Experimentally, TaLi3O4 (C2/c) at ambient pressure has a volume of 9.43 Å³/atom (293 K, diffraction). PET-MAD-S 1.6 (machine-learned potential) gives TaLi₃O₄ in Pmn2₁, orthorhombic (under 5 GPa pressure) a V/N of 10.0 Å3/atom.
PBEsol+DMFT gives Fe₃CoN₄ in Amm2, orthorhombic a largest paramagnetic-state d-shell local moment at long times of 0.291 μ_B, a maximum equal-time d-shell moment of 1.855 μ_B and a ratio of the quasiparticle effective mass to the band mass of 1.413.
PBEsol gives CuCeO₃ in R3̄c, rhombohedral a V/N of 11.2 Å3/atom.
PBEsol gives AlAu₄Ag₄ in Cm, monoclinic ((001) biaxial strain, ε = -1%) a V/N of 16.5 Å3/atom.
OFR2 gives MnFe15 in Pm-3m a net magnetization of 2.07 Bohr magnetons per atom.
rev-vdW-DF2 gives W₃S₂Se₂Te₂ in P3m1, trigonal (P3m1-ordered, unlike-pair fraction 8%) a configurational energy relative to the ordered P3m1 structure containing 0% unlike pairs of -10.24 meV/atom.
PBEsol gives NiCo₃Mn₄ in P4/mmm, tetragonal a lowest optical-branch frequency at the BZ center (negative for an imaginary mode) of 111.9 cm^-1.
Experiment gives CsGdCdSe3 (Cmcm) a volume of 31.48 Å³/atom (153 K, diffraction). r2SCAN predicts that CsGdCdSe3 in Cmcm has a V/N of 32.5 Å3/atom.